Computed values

Crystal	Space group	Case	Theory	Result	experiment
rock-salt ZnO	Fm-3m	-	DFT (LDA)	mean atomic volume 9 Å3/atom	ZnO (P63mc): volume = 11.80 Å³/atom (diffraction)
CsRbLiInCl6	F-43m	-	DFT-PBEsol	conduction-band effective mass 0.48 mₑ	-
antifluorite Rb2Se	Fm-3m	-	PET-MAD-S 1.6+D3(BJ) (machine-learned potential)	mean atomic volume 42 Å3/atom	volume = 42.97 Å³/atom (diffraction)
monoclinic Co3NiSi2	P21/m	(010) slab, 3.7 Å slab	r²SCAN+rVV10	D(E) averaged from about 0.2 eV below to about 0.2 eV above EF 1.430 states/eV per atom	-
rhombohedral GaBSb2	R3m	(11-20) slab, 4.0 Å slab	DFT-r2SCAN	electron affinity 4.1 eV	-
tetragonal Ir3Rh	I4/mmm	(100) slab, 7.6 Å slab	DFT-PBEsol	D(E) averaged from about 0.2 eV below to about 0.2 eV above EF 1.570 states/eV per atom	-
hafnium indium carbide MAX phase	P63/mmc	neutral Hf_In, 32-atom cell, μi = μi(pure element)	DFT-PBEsol	E_form 1.6 eV	-
trigonal PbSnSSe	P3m1	P_Se, sublattice concentration 1/9	rev-vdW-DF2	D(E) averaged from about 0.4 eV below to about 0.4 eV above EF 0.130 states/eV per atom	-